DFT results

Compound, Space group, Case, Functional, Remark, Result, measured
EuHg3, P63/mmc, "(0001) surface, 10.1 Å film", DFT-PBEsol, not the ground state; doubtful, density of states within about 0.2 eV of the Fermi level 0.945 states/eV per atom, -
In6P5As, Pmm2, "Al substituting for In (site 4 of 4), 1 in 12", DFT-HSE06, doubtful: it includes the strain energy of another functional's geometry, substitution energy -0.65 eV, -
TaNbC, P3m1, "neutral Ta-on-Nb antisite, 27-atom cell", DFT-HSE06, -, density of states within about 0.4 eV of the Fermi level 0.189 states/eV per atom, -
Pd2Au2Al, I4/mmm, "(0 0 1) slab, 9.0 Å thick film", mBEEF, -, density of states within about 0.2 eV of the Fermi level 0.285 states/eV per atom, -
TiTe4, P4/mcc, -, DFT-r2SCAN, -, energy of formation -0.47 eV per atom, -
TiV2MoN4, P3m1, "antimony substituting for molybdenum (Sb_Mo), on 1 of 4 sublattice sites", PET-MAD-S 1.6 (machine-learned potential), -, substitution energy 5.30 eV, -
Co2PdNi5, R3m, "(11-20) slab, 3.8 Å thick film", DFT-PBEsol, -, net moment 0.96 μB per atom, -
Ta6WC7, C2/m, "neutral W-on-Ta antisite (site 1 of 3), 56-atom cell, from the pure elements", DFT-HSE06, doubtful: it includes the strain energy of another functional's geometry, defect formation energy 1.99 eV, -
Pd4AuCu, P4/mmm, "(1 0 1) slab, 10.7 Å thick film", DFT-r2SCAN, -, surface energy 1.63 J/m², -
indium monobismuthide, I4/m, "neutral indium-on-bismuth antisite (In_Bi), periodic cell with 24 atoms", DFT-r2SCAN, -, density of states within about 0.4 eV of the Fermi level 0.505 states/eV per atom, -
VNi5In, P4/mmm, "zinc substituting for nickel (Zn_Ni) (10-fold site), on 1 of 20 sublattice sites", SevenNet-0 (machine-learned potential), -, substitution energy -0.14 eV, -
scheelite-type potassium tetraoxotechnetate(VII), I4_1/a, -, DFT-r2SCAN, -, lattice constant a 5.648 Å; lattice constant c 12.58 Å; density 3.326 g/cm³; mean distance to the nearest neighbour 1.889 Å; shortest distance between two atoms 1.712 Å, "a = 5.647, c = 12.91 Å"
Cd3B2O6, P-1, "neutral interstitial cadmium (Cd_i), 44 atoms per supercell, pure elements as reference", MACE-MPA-0+D3(BJ) (machine-learned potential), -, defect formation energy 1.75 eV, -
Ag4Te11SI4, P1, far pair, AM05, -, computed widest gap near the Fermi level 1.072 eV; computed gap between filled and empty levels 1.072 eV, -
Ti6Ni3AgAl2, I4mm, -, DFT-PBEsol, -, transverse speed of sound in a polycrystal 2.732 km/s; elastic Debye temperature 375.2 K, -
CdZnS2, P3m1, "neutral Cd vacancy (site 2 of 3), 36-atom cell, from the pure elements", DFT-PBEsol, -, defect formation energy 3.59 eV, -
Zr6VGa2, -, "(10-10) film, slab thickness of about 13 Å, indexed in the ordered cell, Ga atoms nearest the surface replaced with Sn", HISS, -, density of states within about 0.2 eV of the Fermi level 0.719 states/eV per atom, -
GaGe2Sb, I-42d, "(1 1 0) slab, 8.4 Å thick film", DFT-HSE06, -, computed band gap 0.00 eV, -
Lu4S5O3, Cm, -, DFT-r2SCAN, -, bulk modulus 87 GPa, -
TiTeSe2, Pm, -, SCAN+rVV10, -, density of states within about 0.4 eV of the Fermi level 0.232 states/eV per atom, -
Mo8Cr, I4/mmm, "(1 1 0) slab, 13.1 Å thick film", DFT-PBEsol, -, computed band gap 0.00 eV, -
ZrTiCSe, P6_3mc, "neutral interstitial titanium (Ti_i), periodic cell with 32 atoms", DFT (LDA), -, density of states within about 0.4 eV of the Fermi level 0.411 states/eV per atom, -
CaAgSb, Pnma, "(0 1 0) slab, 9.1 Å thick film", DFT-HSE06, -, ionization potential 3.88 eV, -
Au2Ag, Cmcm, "(100) surface, 6.1 Å film", r2SCAN+D3(BJ), -, surface energy 1.45 J/m², -
TaW3S5Se3, P1, "neutral S vacancy (site 2 of 5), 24-atom cell, from the pure elements", PET-OMat-S (machine-learned potential), doubtful: it includes the strain energy of another functional's geometry, defect formation energy 2.97 eV, -
CoPdNi, C2/m, "(1 0 0) slab, 21.3 Å thick film", DFT-PBEsol, -, work function 4.88 eV, -
La5Cu4Zn, P4/mmm, -, r2SCAN+rVV10, -, density of states within about 0.2 eV of the Fermi level 0.862 states/eV per atom, -
Ag4CuIn, Cm, -, DFT-r2SCAN, -, lattice constant a 14.63 Å; lattice constant b 2.990 Å; lattice constant c 10.05 Å, -
La3Sb, Pm-3m, "(1 1 1) slab, 8.5 Å thick film", HISS, -, computed band gap 0.00 eV, -
Sr2Cu3InGe4, P-4m2, "mercury substituting for indium (Hg_In), on 1 of 4 sublattice sites", DFT-PBEsol, -, substitution energy 0.18 eV, -
wurtzite gallium mononitride, -, -, DFT-HSE06, -, computed widest gap near the Fermi level 3.205 eV; computed gap between filled and empty levels 3.205 eV, band gap 3.39 eV (bulk)
SnZnS2, Cm, "sheet, 2 monolayers", MS-PBEl, doubtful, electron affinity 3.95 eV, -